First-principles data

With r2SCANh, we obtain for γ-Ca2GeO4 a volume of 14 Å³/atom. In experiments on it, the volume is 14.46 Å³/atom (295 K, diffraction). With PBEsol, we obtain for AgOs2Pr5 (space group I4/mcm) a bulk modulus of 55 GPa. With HSEsol, we obtain for Al2SbAs (space group P-4m2) a calculated least direct gap of 1.28 eV, a calculated band gap with spin-orbit coupling of 1.09 eV, a density of 4.08 g/cm³ and an energy above competing phases of 35 meV/atom. With r2SCAN+DMFT at 600 K with a fixed double counting, we obtain for Mn3Ni9Ga4 (space group Pm-3m) a resistivity's change with a tenth of the assumed scattering rate of 42 %, a paramagnet's power factor at 600 K by DMFT of 0.4 μW/(cm K²) and a paramagnet's electronic thermal conductivity at 600 K by DMFT of 18.4 W/(m K). With Boltzmann equation in r2SCAN+rVV10, we obtain for CdMgSe2 (space group I-42d) (temperature: 300) a mean lattice thermal conductivity in r2SCAN with dispersion forces at 300 K of 5.18 W/(m K), a lattice thermal conductivity in its worst direction at 300 K by the Boltzmann equation in r2SCAN of 5.17 W/(m K), a ratio of the best direction's lattice thermal conductivity to the worst's at 300 K by the Boltzmann equation in r2SCAN of 1.00, a mean width of the phonons, as a share of their frequency, at 300 K by the Boltzmann equation in r2SCAN of 1.20 % and a share of the lattice thermal conductivity that is tunnelling between modes at 300 K by the Boltzmann equation in r2SCAN of 2.07 %. With Boltzmann equation in r2SCAN+rVV10, we obtain for Li3LaBi2 (space group P-3m1) a share of the lattice thermal conductivity that is tunnelling between modes at 300 K by the Boltzmann equation in r2SCAN of 1.91 %, a ratio of the lattice thermal conductivity in r2SCAN with dispersion forces at 300 K in the best direction to that in the worst of 1.31, a lattice thermal conductivity in r2SCAN with dispersion forces at 300 K in the worst direction of 3.52 W/(m K), a mean width of the phonons, as a share of their frequency, in r2SCAN with dispersion forces at 300 K of 2.0 % and a mean lattice thermal conductivity at 300 K by the Boltzmann equation in r2SCAN of 4.25 W/(m K). Calculations on the (311) surface of HfTiW4 (space group F-43m) with r²SCAN yield a surface energy of 3.2 J/m2. With G0W0 with spin-orbit coupling, we obtain for ZnCN2 (space group I-42d) a calculated band gap of 5.6 eV. In experiments on ZnCN2 (I-42d), the band gap is 4.32 eV (indirect gap). Calculations on YMgO (space group Cmce) with r²SCAN yield a least plasma energy over polarisations of 0.33 eV, a ratio of the second-greatest to the greatest of the three principal plasma energies of 0.93, a share of sunlight that a flat surface absorbs of 32 %, a transmittance of daylight through a film 10 nm thick of 54 %, a plasmonic quality −ε1/ε2 at 633 nm of 0.66 and a reflectance at 633 nm of 71 %. Calculations on WZnSr2O6 (space group P21/c) with HSE06 yield a calculated least direct gap of 4.78 eV. With r2SCAN with independent particles and HSE06's gap, at 589 nm, we obtain for SnGeO4 (space group I41md) a birefringence at 589 nm, if that lies below the direct gap of 0.072 and a refractive index at 589 nm, if that lies below the direct gap of 1.98. With r2SCAN+rVV10, we obtain for Sc3N2S (space group P-3m1) a calculated band gap of 0.0 eV. Calculations on SnHfY (space group I4/mmm) with r²SCAN yield a bulk modulus of 81 GPa. With Boltzmann equation in the hybrid HSE06, with Y's mass set to 45, we obtain for YInO3 (space group R-3) (temperature: 300, mass of: Y, mass: 45.0) a share of the lattice thermal conductivity that is tunnelling between modes at 300 K by the Boltzmann equation in HSE06, with one element's mass changed of 3.75 %, a share of the heat-carrying phonons' scattering that is by four-phonon collisions at 300 K by the Boltzmann equation in HSE06, with one element's mass changed of 3.2 %, a free path beyond which half of the heat is carried at 300 K by the Boltzmann equation in HSE06, with one element's mass changed of 74.6 nm, a lattice thermal conductivity along a at 300 K by the Boltzmann equation in HSE06, with one element's mass changed of 10.20 W/(m K), a lattice thermal conductivity along b at 300 K by the Boltzmann equation in HSE06, with one element's mass changed of 10.20 W/(m K) and a lattice thermal conductivity along c at 300 K by the Boltzmann equation in HSE06, with one element's mass changed of 9.37 W/(m K). With r²SCAN, we obtain for MoGeSi (space group P3212) a highest zone-centre line's slope with pressure of 2.66 cm⁻¹ per GPa, a highest zone-centre line's Grüneisen parameter of 1.47, a highest Raman-active line's slope with pressure of 2.66 cm⁻¹ per GPa, a least Grüneisen parameter of a zone-centre line above 50 cm⁻¹ of 0.88, a bulk modulus under hydrostatic pressure of 197 GPa and a highest vibration at Γ, without the longitudinal shift of 356 cm⁻¹. Calculations on Nb2ZrC2(001) (space group Immm) with r²SCAN yield a surface energy of 2.7 J/m2.